Simulation summary

harmonic phonons (r2SCAN+rVV10, with PBE+U's Born charges) gives CrCs2LuS4 (space group R-3m) a frequency of the lowest-lying optic mode at the Brillouin-zone centre (r²SCAN, imaginary taken as negative) of 45 cm^-1, a r2SCAN wavenumber of the highest optical mode at Γ excluding the non-analytical term of 320 cm^-1, a r2SCAN minimum phonon frequency ω_min over cell-doubling modes (< 0 if imaginary) of 24 cm^-1, a max. imag. phonon freq. (r2SCAN, listed as negative, 0 if none) of 0 cm^-1, a maximum phonon wavenumber at the r2SCAN level of 322 cm^-1 and a first moment of the normalized r2SCAN phonon density of states of 174 cm^-1.
r2SCAN, harmonic gives ThRhGe (space group I41md) a frequency of the lowest-lying optic mode at the Brillouin-zone centre (r²SCAN, imaginary taken as negative) of 51 cm^-1, a r2SCAN wavenumber of the highest optical mode at Γ excluding the non-analytical term of 255 cm^-1, a r2SCAN minimum phonon frequency ω_min over cell-doubling modes (< 0 if imaginary) of 33 cm^-1, a maximum phonon wavenumber at the r2SCAN level of 255 cm^-1, a first moment of the normalized r2SCAN phonon density of states of 118 cm^-1 and a ratio of the frequencies just above and just below the lowest phonon gap in r2SCAN (1 for a gapless spectrum) of 1.27.
r2SCAN+rVV10, harmonic gives Cs2Te (cesium telluride) (space group Fm-3m) a frequency of the lowest-lying optic mode at the Brillouin-zone centre (r²SCAN, imaginary taken as negative) of 55 cm^-1, a r2SCAN wavenumber of the highest optical mode at Γ excluding the non-analytical term of 78 cm^-1, a r2SCAN minimum phonon frequency ω_min over cell-doubling modes (< 0 if imaginary) of 22 cm^-1, a max. imag. phonon freq. (r2SCAN, listed as negative, 0 if none) of 0 cm^-1, a maximum phonon wavenumber at the r2SCAN level of 101 cm^-1 and a first moment of the normalized r2SCAN phonon density of states of 55 cm^-1.
Experimentally, BaTiO3 (P4mm) has a highest zone-centre phonon of 520 cm⁻¹ (tetragonal perovskite, powder, 300 K, Raman spectroscopy). r2SCAN, harmonic gives tetragonal perovskite barium titanate a frequency of the lowest-lying optic mode at the Brillouin-zone centre (r²SCAN, imaginary taken as negative) of -130 cm^-1, a r2SCAN wavenumber of the highest optical mode at Γ excluding the non-analytical term of 550 cm^-1, a r2SCAN minimum phonon frequency ω_min over cell-doubling modes (< 0 if imaginary) of -110 cm^-1, a max. imag. phonon freq. (r2SCAN, listed as negative, 0 if none) of -130 cm^-1 and a maximum phonon wavenumber at the r2SCAN level of 779 cm^-1.
r2SCAN, harmonic gives Ba3HgO9Ta2 (space group P-3m1) a frequency of the lowest-lying optic mode at the Brillouin-zone centre (r²SCAN, imaginary taken as negative) of -69 cm^-1, a r2SCAN wavenumber of the highest optical mode at Γ excluding the non-analytical term of 829 cm^-1, a r2SCAN minimum phonon frequency ω_min over cell-doubling modes (< 0 if imaginary) of -88 cm^-1, a max. imag. phonon freq. (r2SCAN, listed as negative, 0 if none) of -88 cm^-1 and a maximum phonon wavenumber at the r2SCAN level of 843 cm^-1.